Within r2SCAN meta-GGA, HgP2 (I4_122) is found to have a DOS near E_F (about ±0.2 eV) of 0.062 states/eV per atom. Within CHGNet 0.3.0 (machine-learned potential), La6Sb3Se2S (C2/m) is found to have a V/N of 31.2 A^3/atom. In experiments on P (orthorhombic A17 black phosphorus, Cmce) at ambient pressure, the highest zone-centre phonon is 467 cm⁻¹ (Raman). P (R-3m) (at 6 GPa) was studied in HSE06+D3 (remark: without LO-TO splitting), where its highest Γ-point phonon frequency equals 624 cm-1. WPd3S3Se2 (Cm) was studied in r2SCAN+D3(BJ)+SOC, where its ΔH_f equals -0.14 eV atom⁻¹. Within r2SCAN meta-GGA, Ga3InAsSb2P (Pm) is found to have an average electron effective mass of 0.04 mₑ. Within optB88-vdW, Cd5S3Te2 (I-4m2) (-2.25% uniaxial strain along [001], other dimensions held) is found to have an E_strain of 2.665 meV atom⁻¹ and a longitudinal stress in uniaxial tension (+) or compression (−) of -1.238 GPa. Within AM05, Au4TiSc3 (P4/mmm) (constrained to the Sc3TiIr4 lattice) is found to have a calculated band gap of 0.00 eV. Zn4S3Se (P-4m2) (under an applied pressure of 16 GPa) was studied in DD-r2SCANH+SOC, where its calculated lowest direct bandgap equals 4.013 eV. Within HSE06 hybrid DFT, Rb2ScGaBr6 (R-3) (remark: doubtful) is found to have an average electron effective mass of 0.88 mₑ. Within DFT (PBEsol), AlAu5 (P-62m) is found to have a frequency of the lowest Γ-point optical mode (negative values denote imaginary frequencies) of 57.00 cm-1, an ab-plane electron-phonon resistivity at room temperature of 12.06 micro-ohm cm, a phonon-limited resistivity along the c axis at room temperature of 7.267 micro-ohm cm, an electron-phonon coupling strength λ of 0.454 and a mean free path l_e of conduction electrons at room temperature of 10.62 nm. Within rVV10, MoBr6 (P-31m) (remark: without LO-TO splitting) is found to have a highest Γ-point phonon frequency of 218 cm-1. Al2Se5 (I4/m) (under biaxial strain of +0.5% in the (001) plane) was studied in DFT (PBEsol) (remark: without LO-TO splitting), where its highest Γ-point phonon frequency equals 400 cm-1. Within PET-OMat-S (machine-learned potential), magnesium telluride (MgTe) (P4_2/mnm) (under an applied pressure of 2 GPa) (remark: without LO-TO splitting) is found to have a highest Γ-point phonon frequency of 284 cm-1. Within optB86b-vdW, AuSeCl (P-1) (remark: doubtful) is found to have a harmonic average of the effective mass of holes over crystal directions of 1.565 mₑ. WIr2Cu (I4/mmm) was studied in DFT (PBEsol), where its DOS near E_F (about ±0.2 eV) equals 0.440 states/eV per atom, its average v_F equals 5.935 10⁵ m/s, its polycrystalline shear modulus in the Voigt-Reuss-Hill approximation equals 135.5 GPa, its Hill-averaged Young's modulus equals 357.0 GPa, its second-order elastic constant C11 equals 426.6 GPa and its second-order elastic constant C12 equals 261.4 GPa. Within r2SCAN meta-GGA, Co2Si3 (P-3m1) is found to have a V/N of 11.6 A^3/atom.